DFT results

SiN (Pbca) / HSE06 / theoretical least direct gap 3.40 eV
delafossite InAgO2 / HSE06 / theoretical least direct gap 2.52 eV / theoretical band gap with spin-orbit coupling 1.61 eV [measured: smallest direct gap 3.0 eV (3-layer polytype, powder, diffuse reflectance), band gap 1.92 eV (α, delafossite)]
HfBaSi3S9 (P-6c2) / HSE06 / theoretical least direct gap 2.71 eV / theoretical band gap with spin-orbit coupling 2.54 eV
Ca3SiO5 (Cm) / HSE06 / theoretical least direct gap 5.40 eV
Ba4Ga2O7 (P21/c) / HSE06 / theoretical least direct gap 5.07 eV / theoretical band gap with spin-orbit coupling 5.04 eV
Ga3Li3As4O12 (P21212) / HSE06 / theoretical least direct gap 5.05 eV
M-type LuTaO4 (C2/c) / HSE06 / theoretical least direct gap 5.90 eV / theoretical band gap with spin-orbit coupling 5.74 eV
TaAg2RbSe4 (I222) / r2SCAN+rVV10 / theoretical least direct gap 0.67 eV
Y2S3 (Fddd) / r2SCANh / theoretical least direct gap 2.85 eV / density 3.50 g/cm³ / energy above competing phases 15 meV/atom [measured: Y2S3 (monoclinic, P21/m): band gap 2.58 eV, density 3.87 g/cm³ (theoretical density)]
CsNbN2 (I-42d) / HSE06 / theoretical least direct gap 2.73 eV / theoretical band gap with spin-orbit coupling 2.66 eV / density 5.00 g/cm³ / energy above competing phases -165 meV/atom
AlZnAsSe (R3m) / HSE06+D3 / theoretical least direct gap 2.56 eV / theoretical band gap with spin-orbit coupling 2.45 eV / density 4.62 g/cm³ / energy above competing phases 4 meV/atom
ZnNaN (I4/mmm) / r2SCAN+rVV10 / theoretical least direct gap 1.12 eV
HfMgN2 (R-3m) / r²SCAN / theoretical least direct gap 2.77 eV
Cr3In2O12 (P21/c) / HSE06 / theoretical least direct gap 3.97 eV
Mo12NbZr4SbO48 (P3) / r2SCAN+rVV10 / theoretical least direct gap 1.83 eV
BiAlO3 (R-3) / HSE06 / theoretical least direct gap 4.78 eV / theoretical band gap with spin-orbit coupling 4.25 eV / density 5.69 g/cm³ / energy above competing phases 37 meV/atom [measured: BiAlO3 (perovskite, R3c): density 8.201 g/cm³ (from unit-cell volume)]
B2 TlCl / HSE06 / theoretical least direct gap 2.74 eV / theoretical band gap with spin-orbit coupling 2.23 eV [measured: smallest direct gap 3.42 eV, band gap 3.2 eV (single crystal, luminescence excitation spectra)]
Tb2Ge2O7 (Fd-3m) / r²SCAN (remark: 4f levels left out) / theoretical least direct gap 4.19 eV
Al2SnO5 (Cmcm) / HSE06 / theoretical least direct gap 5.22 eV
HfGa2S4 (P3m1) / r2SCAN+rVV10 / theoretical least direct gap 1.78 eV
TcReMoSr2TlO12 (C2/c) / HSE06 / theoretical least direct gap 1.98 eV
Al3YS6 (P-31c) / HSE06 / theoretical least direct gap 4.27 eV
Cd2ZnGaSbTe3 (Pmn21) / HSE06 / theoretical least direct gap 1.34 eV / theoretical band gap with spin-orbit coupling 1.12 eV
Sr3SiO5 (P4/ncc) / HSE06 / theoretical least direct gap 5.51 eV / density 4.63 g/cm³ / energy above competing phases 6 meV/atom